DFT results

| Crystal | Symmetry | System | Functional | Remark | Result | measured |
|---|---|---|---|---|---|---|
| NiCu2 | P-3m1 | +1.5% uniaxial strain along [11-20] | CHGNet 0.3.0 (machine-learned potential) | - | volume 11 Å³ per atom | - |
| zinc-blende ZnSe | - | at 1 GPa | PBEsol | doubtful | ε∞ (isotropic average) 7.396; static refractive index n(0) averaged over directions 2.720 | ZnSe (F-43m) at ambient pressure: electronic permittivity = 5.75 (286 K), refractive index = 2.43 (IR window material) |
| Ti2PdIn | P4/mmm | - | AM05 | - | near-Fermi-level density of states (DOS, window half-width ≈ 0.2 eV) 1.085 states/eV per atom; Fermi velocity averaged over the Fermi surface 3.396 10⁵ m/s | - |
| Cd5ZnSeS3Te2 | Cm | - | CAM-B3LYP | - | calculated band-gap energy 3.8 eV | - |
| Sb3S2 | R-3m | - | WC | - | near-Fermi-level density of states (DOS, window half-width ≈ 0.2 eV) 0.615 states/eV per atom | - |
| Mo2Al | I4/mmm | - | r2SCAN-L | - | near-Fermi-level density of states (DOS, window half-width ≈ 0.2 eV) 0.842 states/eV per atom; Fermi velocity averaged over the Fermi surface 3.262 10⁵ m/s | - |
| BaTaNbO6 | Cm | - | r2SCAN+rVV10 | - | effective mass of electrons 1.30 mₑ | - |
| PdNi2Al | P4/mmm | -1.5% uniaxial strain along [001] | PET-OMat-S (machine-learned potential) | - | volume 12 Å³ per atom | - |
| Ru2AlSi | Fm-3m | -0.5% uniaxial strain along [110] | PET-OMat-S (machine-learned potential) | - | volume 13 Å³ per atom | - |
| aluminum selenide (Al2Se3) | Cc | +1% biaxial strain in the (001) plane | HSE06 | - | volume 26 Å³ per atom | unstrained Al2Se3 (Cc): volume = 24.63 Å³/atom (diffraction) |
| Ge2SiC | Pmm2 | +3% biaxial strain in the (001) plane | optPBE-vdW | - | near-Fermi-level density of states (DOS, window half-width ≈ 0.2 eV) 0.226 states/eV per atom; Fermi velocity averaged over the Fermi surface 8.275 10⁵ m/s | - |
| Hf2PdSi2 | Immm | - | SevenNet-0 (machine-learned potential) | - | volume 17 Å³ per atom | - |